Crystal & Space group & Case & Functional & Remark & Volume [Å^3/atom] & measured \\
\hline
Sc2O2Te & P-3m1 & - & PBEsol & - & 15 & - \\
AuGeBi & P3m1 & - & r2SCAN & - & 24 & - \\
InGaSSe & R3m & - & r2SCAN+D3(BJ) & - & 25 & - \\
S (sulphur) & P3_221 & uniaxial [0001] strain of +0.75% & rVV10 & doubtful: it relaxed to a cell whose proportions differ from the given one's by over 8% & 24 & unstrained S (Fddd): volume 26.15 Å³/atom (293 K, diffraction) \\
Zn5S4Te & R3m & at 4.5 GPa & HSE06 & - & 20 & - \\
Ce2N2S & P-3m1 & - & PBEsol & - & 17 & - \\
Sr2SnO4 (strontium orthostannate) & Cmce & at 5 GPa & r2SCANh+SOC & - & 14 & - \\
ScAl3N4 & Amm2 & - & SOGGA & - & 11 & - \\
CsKAgSb & P21/m & -3.6% biaxial strain in the (001) plane & vdW-DF-cx & - & 36 & - \\
4H-silicon carbide & - & - & LDA & - & 10 & SiC (R3m): volume 10.35 Å³/atom (diffraction) \\
HgYCsBr6 & P312 & at 1 GPa & PBEsol & - & 36 & - \\
CsN3 (cesium azide) & R-3m & - & mBEEF & - & 28 & - \\
Ga2AlNAs2 & Imm2 & uniaxial [100] strain of +2.25% & r2SCAN+D3(BJ)-ATM & - & 18 & - \\
Sn5C4Si3 & P3m1 & - & SCAN+rVV10 & - & 18 & - \\
GaAlNP & P1 & uniaxial [100] strain of +0.75% & PET-MAD-S 1.6 (machine-learned potential) & - & 15 & - \\
PtAg5 & P-62m & - & PBEsol & - & 16 & - \\
Sc2SiGe & Pm & - & PET-OMAD-S (machine-learned potential) & - & 18 & - \\
RhCu & Pm-3m & - & MS-PBEl & - & 13 & - \\
Au2Ga2SeS3 & Cm & - & r2SCAN & - & 25 & - \\
NiRhMo2 & P4/mmm & - & PET-OMAD-S (machine-learned potential) & - & 14 & - \\
MgSeO4 & I-4 & - & PBEsol & - & 19 & - \\
MgPbHg2S4 & I-42m & - & HSE06 & - & 27 & - \\
fluorite-type In2Au & - & (110) plane strained biaxially by +1% & LDA & - & 23 & unstrained In2Au (Fm-3m): volume 22.91 Å³/atom (diffraction) \\
NaNO3 (sodium nitrate) & Pmmn & - & PBEsol & - & 12 & NaNO3 (R-3c): volume 12.48 Å³/atom (293 K, diffraction) \\
Ca4Ba3O7 & Immm & - & r2SCAN & - & 17 & - \\
Co3KCs2Se6 & C2/m & - & PET-OMat-S (machine-learned potential) & - & 24 & - \\
Ca2SeF2 & I4/mmm & - & PBEsol+D4+SOC & - & 17 & - \\
AgGaPH & P3m1 & - & SOGGA11-X & - & 17 & - \\
LiCa2O2Br & R-3m & - & PBEsol & - & 18 & - \\
Zn2Au3CdMg2 & Immm & - & PBEsol & - & 17 & - \\
Au2KCs3AsP & Pm & - & r2SCAN & - & 35 & - \\
GaAlRb2SiGe & Cm & - & r2SCANh & - & 30 & - \\